r2SCAN run on MnTi2HfO6 [R3] (remark: doubtful) finished: mean density of states in a window of roughly ±0.2 eV centred on E_F = 0.757 states/eV per atom, spin polarization near E_F = 9.34 %
GFN1-xTB (tight binding) run on ordered Sn0.25Si0.75 [R3m, No. 160], -3% strain applied along the [0001] axis finished: lowest Γ-point phonon frequency excluding acoustic modes (imaginary reported as negative) = 46.84 cm^-1
PBE run on Ag3NbS4 [P-43m] (remark: without LO-TO splitting) finished: highest Γ-point phonon frequency = 378 cm^-1
PBEsol run on InGaAlP3 [Cm] finished: lattice constant a = 13.11 Å, b-axis length = 3.949 Å, cell parameter along the c axis = 5.596 Å, D_calc = 3.860 g/cm³, nearest-neighbor distance averaged over all atoms = 2.385 Å, angle between the a and c axes of the conventional cell = 115.2 °
PBEsol run on Ti2TaAlC2 [P63/mmc, No. 194], under biaxial strain of -3.6% in the (0001) plane finished: atomic volume = 12 Å³ per atom
HSE06 run on antifluorite K2Te finished: theoretical smallest valence-to-conduction band gap at the same k-point = 3.244 eV
AM05 run on ThCr2Si2-type BaRh2As2 [I4/mmm] finished: theoretical E_gap = 0.0 eV
LDA run on periclase (MgO), under biaxial strain of +2.4% in the (111) plane finished: ε(0) = 11; vs experiment: unstrained MgO (Fm-3m): static permittivity = 9.8 (bulk)
PBEsol run on MoW3Se6Te2, 2D slab, uniaxially strained in-plane by -1%, normal to a shortest lattice vector (remark: doubtful) finished: CBM depth below vacuum = 3.5 eV
r2SCAN run on wurtzite ZnO [P63mc] finished: atomic volume = 12 Å³ per atom; vs experiment: volume = 11.90 Å³/atom (293 K, diffraction)
vdW-DF-cx run on Pb2GeSn [P-4m2] finished: compression modulus = 37 GPa
PBEsol run on layered perovskite Sr2MoO4 [I4/mmm], at 12 GPa finished: lattice constant a = 3.801 Å, cell parameter along the c axis = 12.50 Å, D_calc = 6.165 g/cm³, nearest-neighbor distance averaged over all atoms = 2.069 Å, shortest O nearest-neighbour distance = 1.900 Å, maximum distance from O to its first-shell neighbors = 2.066 Å; vs experiment: Sr2MoO4 (K2MgF4 type, I4/mmm) at ambient pressure: a = 3.92, c = 12.84 Å
CHGNet 0.3.0+D3(BJ) (machine-learned potential) run on MgPbGe2N4 [Cm, No. 8], at a pressure of 4 GPa finished: atomic volume = 13 Å³ per atom
PBE run on CdSnSb2 [R3m], -3% biaxial strain in the (0001) plane finished: theoretical E_gap = 0.0 eV
PBE run on In3PAsSb [Imm2, No. 44], under biaxial strain of -0.75% in the (001) plane finished: elastic strain energy = 0.949 meV atom⁻¹, direction-averaged in-plane stress σ_ip (positive for tension) = -0.527 GPa
SevenNet-l3i5 (machine-learned potential) run on Ta2ZrCN2 [Cm, No. 8] finished: heat of formation = -0.9 eV/atom
MACE-MPA-0 (machine-learned potential) run on Cu4In3Sn [Pmm2, No. 25] finished: lowest Γ-point phonon frequency excluding acoustic modes (imaginary reported as negative) = 38.43 cm^-1
Stillinger-Weber (force field) run on wurtzite CdTe [P63mc, No. 186] finished: atomic volume = 34 Å³ per atom; vs experiment: CdTe (F-43m): volume = 34.01 Å³/atom (diffraction)
PET-OMAD-S (machine-learned potential) run on PbSi5Ge6 [P-4m2, No. 115] (remark: without LO-TO splitting) finished: highest Γ-point phonon frequency = 390 cm^-1
PET-OMat-S (machine-learned potential) run on LiPdGa2 [Fm-3m], at 10 GPa (remark: without LO-TO splitting) finished: highest Γ-point phonon frequency = 394 cm^-1
revTPSS run on Fe2Pt3Ni [P2/m, No. 10] finished: total magnetic moment per atom = 1.3 μB/atom
r2SCAN run on ordered W0.5Mo0.5N [Pmm2, No. 25], +0.75% strain applied along the [100] axis finished: maximum distance from W to its first-shell neighbors = 2.195 Å, ⟨ε_⊥⟩ = -0.179 %
PBE run on ordered Sn0.25Si0.25Ge0.5 [P3m1, No. 156], +1.2% strain applied along the [11-20] axis finished: lattice constant a = 4.179 Å, cell parameter along the c axis = 13.70 Å, D_calc = 4.646 g/cm³, nearest-neighbor distance averaged over all atoms = 2.511 Å, shortest Ge nearest-neighbour distance = 2.420 Å, maximum distance from Ge to its first-shell neighbors = 2.684 Å
HSE06@PBE run on CaHgZn2S4 [P3m1] finished: theoretical smallest valence-to-conduction band gap at the same k-point = 1.860 eV
MACE-MPA-0 (machine-learned potential) run on Zr2Ir3Pt3B2 [P4mm, No. 99] (remark: doubtful: it relaxed to a cell whose proportions differ from the given one's by over 8%) finished: lowest Γ-point phonon frequency excluding acoustic modes (imaginary reported as negative) = 32.90 cm^-1
RPBE run on PbSn2SSe2 [P-3m1, No. 164] (remark: without LO-TO splitting) finished: highest Γ-point phonon frequency = 189 cm^-1
PBE run on fluorite-type NiSi2, +2.4% strain along the [001] axis, no transverse cell relaxation finished: mean density of states in a window of roughly ±0.2 eV centred on E_F = 0.309 states/eV per atom, mean magnitude of the group velocity on the Fermi surface = 6.970 10⁵ m/s, elastic strain energy = 4.057 meV atom⁻¹, uniaxial stress (+ tensile, − compressive) = 4.008 GPa
HSE06 run on MgMnS2 [P-4m2] finished: largest local spin magnetic moment μ_spin = 4.242 μB
PBEsol run on Zr2Ti2Hf3Si5 [C2, No. 5] finished: mean density of states in a window of roughly ±0.4 eV centred on E_F = 0.702 states/eV per atom
PBE+D3(BJ) run on ordered Bi2S1.5Te1.5 [P2/m, No. 10] finished: arithmetic mean of the Voigt and Reuss shear moduli = 21.22 GPa, modulus of elasticity (Hill average) = 52.94 GPa
PBE run on ordered InP0.5As0.5 [P-4m2, No. 115] finished: D_calc = 4.974 g/cm³, nearest-neighbor distance averaged over all atoms = 2.615 Å, lattice constant a = 4.293 Å, cell parameter along the c axis = 6.078 Å, mean bond length between the In site and its 4 nearest neighbours = 2.630 Å
r2SCAN run on SrCu2O2 [I41/amd], +2% biaxial strain in the (110) plane finished: elastic strain energy = 4.845 meV atom⁻¹, direction-averaged in-plane stress σ_ip (positive for tension) = 2.735 GPa